Calculated properties

| crystal | space group | measured | theory | cell volume per atom [Å^3/atom] |
|---|---|---|---|---|
| Cr2KO4 | P2_1/m | - | r2SCAN+U | 13 |
| AgKCO3 | Ibca | volume 14.58 Å³/atom (293 K, diffraction) | r2SCAN meta-GGA | 14 |
| ZnCa3O4 | I-43m | - | r2SCAN meta-GGA | 13 |
| DyZnAsO | P63mc | - | HSE06 hybrid DFT | 18 |